First-principles data

Task: estimate the r2SCAN result for Pd2CuGa in No. 123 (-1.6% (001) biaxial strain).
Answer: cell volume per atom 13.6 Å^3/atom

Q: What does r2SCAN give for V9MoW in Cm (at 3 GPa)?
A: The cell volume per atom is 13.5 Å^3/atom.

Q: What does r2SCAN+rVV10 give for Cr2MoVN4 in P-6m2 (-2.25% biaxial strain in the (0001) plane)?
A: The cell volume per atom is 8.3 Å^3/atom.

Q: What does MACE-MPA-0 (machine-learned potential) give for EuCo4P3 in No. 123?
A: The cell volume per atom is 14.3 Å^3/atom.

Q: What does PBEsol give for Ba2Cu6In in No. 164?
A: The cell volume per atom is 19.5 Å^3/atom.

Q: What does r2SCAN give for NbSe in No. 187?
A: The cell volume per atom is 17.8 Å^3/atom.

Task: estimate the PBEsol result for HfTa2VC3 in No. 160 (-2% (0001) biaxial strain).
Answer: cell volume per atom 11.7 Å^3/atom

Q: What does PBEsol give for MgHfPtZn in No. 131 (+3.6% (001) biaxial strain)?
A: The cell volume per atom is 17.1 Å^3/atom.

In the lab, AuAgZn2 (Fm-3m) shows a volume of 15.60 Å³/atom (diffraction).
Task: estimate the PBEsol+SOC result for AuAgZn2 in Fm-3m.
Answer: cell volume per atom 15.2 Å^3/atom

When unstrained Cu2NiSn (Fm-3m) is measured, the volume is 13.26 Å³/atom (diffraction).
Task: estimate the HSE06 result for Cu2NiSn in No. 123 (ε_[110] = -1.5%, uniaxial).
Answer: cell volume per atom 13.6 Å^3/atom

Q: What does CHGNet 0.3.0+D3(BJ) (machine-learned potential) give for MgP2O6 in No. 12?
A: The cell volume per atom is 11.4 Å^3/atom.

Task: estimate the r2SCAN result for CdGe2O5 in No. 2.
Answer: cell volume per atom 11.3 Å^3/atom

Task: estimate the r2SCAN result for MgTi3Fe4 in No. 166 (remark: doubtful).
Answer: cell volume per atom 14.2 Å^3/atom

Q: What does SevenNet-0 (machine-learned potential) give for K2Ga2O2TeS in No. 25?
A: The cell volume per atom is 23.6 Å^3/atom.

Task: estimate the MEAM (force field) result for CrMn3Ni2 in No. 38 (external pressure of 12 GPa).
Answer: cell volume per atom 11.2 Å^3/atom

Task: estimate the r2SCAN result for Pt2Cu2Mn in No. 166 (remark: not the ground state).
Answer: cell volume per atom 13.9 Å^3/atom